First-principles data

* NiSi [Pmmn], +1.12% shear strain between [001] and [010]: PET-OMat-S (machine-learned potential) (remark: without LO-TO splitting) highest optical phonon frequency at Γ 411 1/cm [expt.: NiSi (Pnma): highest zone-centre phonon 398 cm⁻¹ (film, Raman scattering at room temperature)]
* LiNbO3-type MgTiO3 [R3c]: rigid-ion Morse (force field) (remark: without LO-TO splitting) highest optical phonon frequency at Γ 822 1/cm [expt.: MgTiO3 (R-3): highest zone-centre phonon 714 cm⁻¹ (powder, 293 K, Raman spectroscopy)]
* orthorhombic Ag2TiSe3 [Imm2], using the Ag2SnSe3 cell parameters: GGA-PBEsol (remark: without LO-TO splitting) highest optical phonon frequency at Γ 313 1/cm
* InAl3PSb3 [R3m], -3% uniaxial strain along [11-20], other dimensions held: GGA-PBEsol (remark: without LO-TO splitting) highest optical phonon frequency at Γ 427 1/cm
* orthorhombic Ca3GeO [Imma], +0.75% biaxial strain parallel to (001): HSE (remark: without LO-TO splitting) highest optical phonon frequency at Γ 378 1/cm
* monoclinic Ag2Tl [Cm], using the Ag2Al cell parameters: GGA-PBEsol (remark: without LO-TO splitting) highest optical phonon frequency at Γ 222 1/cm
* MgLa2FeS6 [R-3]: GGA-PBEsol (remark: without LO-TO splitting) highest optical phonon frequency at Γ 365 1/cm
* CoSn2 [Fm-3m]: GGA-PBEsol (remark: without LO-TO splitting) highest optical phonon frequency at Γ 184 1/cm
* Cd3SnSe4 [I-42m], +1% uniaxial strain along [100]: GGA-PBEsol (remark: without LO-TO splitting) highest optical phonon frequency at Γ 176 1/cm
* tetragonal TiNbRu2 [P4/mmm], applied [100]–[001] shear of +1.2%: HSE12 (remark: without LO-TO splitting) highest optical phonon frequency at Γ 275 1/cm
* orthorhombic SrNiAgZn2 [Cmcm]: HSE (remark: without LO-TO splitting) highest optical phonon frequency at Γ 206 1/cm
* rhombohedral bismuth telluride [R-3m], uniaxial strain ∥ [1-100]: -1.2%: HSE06+D3 (remark: without LO-TO splitting) highest optical phonon frequency at Γ 150 1/cm [expt.: unstrained Bi2Te3 (tetradymite, R-3m): highest zone-centre phonon 134 cm⁻¹ (Raman spectroscopy)]
* monoclinic WAlO4 [C2/m], biaxially strained by +2% in the (001) plane, cell otherwise fixed: r²SCAN (remark: without LO-TO splitting) highest optical phonon frequency at Γ 850 1/cm
* trigonal BaZn2MgSi2O8 [P-3]: CAM-B3LYP (remark: without LO-TO splitting) highest optical phonon frequency at Γ 974 1/cm
* orthorhombic CdZn3SeTe3 [Amm2], -0.5% biaxial strain parallel to (010): r²SCAN (remark: without LO-TO splitting) highest optical phonon frequency at Γ 193 1/cm
* ScAlCl6 [C2], on the lattice of YAlCl6: rVV10 (remark: without LO-TO splitting) highest optical phonon frequency at Γ 353 1/cm
* monoclinic In3GaP2Sb2 [Cm], at a pressure of 2 GPa: r²SCAN (remark: without LO-TO splitting) highest optical phonon frequency at Γ 334 1/cm
* hexagonal BaZnGa [P6_3/mmc], using the SrZnGa cell parameters: GGA-PBEsol (remark: without LO-TO splitting) highest optical phonon frequency at Γ 190 1/cm
* monoclinic Ca4TaNbN6 [C2]: GGA-PBEsol (remark: without LO-TO splitting) highest optical phonon frequency at Γ 645 1/cm
* tetragonal FrNaHgS2 [I-4m2]: PET-MAD-S 1.6+D3(BJ) (machine-learned potential) (remark: without LO-TO splitting) highest optical phonon frequency at Γ 274 1/cm
* tetragonal InSn7 [I-42m]: r²SCAN (remark: without LO-TO splitting) highest optical phonon frequency at Γ 136 1/cm
* PtS [P42/mmc], -1.5% uniaxial strain along [100], other dimensions held: GGA-PBEsol (remark: without LO-TO splitting) highest optical phonon frequency at Γ 487 1/cm
* trigonal HfZrTi2S8 [P3m1], -3% strain along [11-20], no Poisson relaxation: r²SCAN+D3(BJ) (remark: without LO-TO splitting) highest optical phonon frequency at Γ 390 1/cm
* HfTe2 [P63mc], at 4.5 GPa: r²SCAN+D3(BJ) (remark: without LO-TO splitting) highest optical phonon frequency at Γ 203 1/cm